Calculated properties

rev-vdW-DF2 run on monoclinic AuPSe2 (Pm, #6) finished: ΔHf = 0.03 eV per atom
PBEsol run on orthorhombic LuGeSi (Cmcm, #63) (remark: without LO-TO splitting) finished: top zone-centre optical mode = 414 1/cm
optB86b-vdW run on Ta4AuC2As (P-6m2), +0.8% biaxial strain in the (0001) plane finished: calculated bandgap = 0.00 eV
r²SCAN+D3(BJ) run on triclinic C12H4I4O2S4 (P-1, #2), P = 4.5 GPa finished: V/N = 14.1 A^3/atom; vs expt.: C12H4I4O2S4 (P-1) at ambient pressure: volume 17.76 Å³/atom (300 K, diffraction)
GAM run on tetragonal Hf4CoNi3Ge4 (I-42m, #121), (001) plane strained biaxially by -1% finished: density of states within about 0.4 eV of the Fermi energy = 0.615 states/eV per atom
LDA run on monoclinic InAlPSb (P21/m, #11), (001) plane strained biaxially by +2% finished: density of states within about 0.2 eV of the Fermi energy = 0.344 states/eV per atom
TASK run on Tl2ZnF4 (I4/mmm) finished: average electron effective mass = 0.53 m0
BLYP run on tetragonal Mn2NiMg3 (P4/mmm, #123) finished: density of states within about 0.2 eV of the Fermi energy = 0.739 states/eV per atom, spin polarisation in the vicinity of the Fermi level = -56.03 %, highest spin magnetic moment among all atomic sites = 3.228 μ_B
LDA run on trigonal Fe2Si (P-3m1, #164), ferromagnetic finished: density of states within about 0.4 eV of the Fermi energy = 0.753 states/eV per atom, spin polarisation in the vicinity of the Fermi level = 9.06 %, highest spin magnetic moment among all atomic sites = 2.380 μ_B
r²SCAN run on tetragonal Ag12AuIn3 (P4/mmm, #123) finished: volumetric mass density = 10.52 g cm⁻³, mean nearest-neighbor separation = 2.929 Å, cell length a = 4.169 Å, c-axis length = 16.68 Å, average Au-site bond length (12 nearest neighbors) = 2.916 Å
MS1 run on cubic Pb2HfZrO6 (Fm-3m, #225), in the unit cell of Pb2HfTiO6 finished: direction-averaged hole mass mh (harmonic mean) = 0.426 m0
HSEsol run on Ti4Mn2Rh4Au2Al3Ga (Fmm2), +1.5% uniaxial strain along [010] finished: calculated bandgap = 0.00 eV
PET-OMAD-S (machine-learned potential) run on monoclinic Sc8Au6InGa (C2/m, #12) finished: bulk elastic modulus = 100 GPa
r²SCAN run on cubic Ca2ScNbO6 (Fm-3m, #225) (remark: doubtful) finished: direction-averaged hole mass mh (harmonic mean) = 1.298 m0
HSE12s run on tetragonal MgHfPtZn (P42/mmc, #131) finished: calculated bandgap = 0.00 eV
SevenNet-0 (machine-learned potential) run on tetragonal BaCo6As2 (P4/mmm, #123) finished: V/N = 15.6 A^3/atom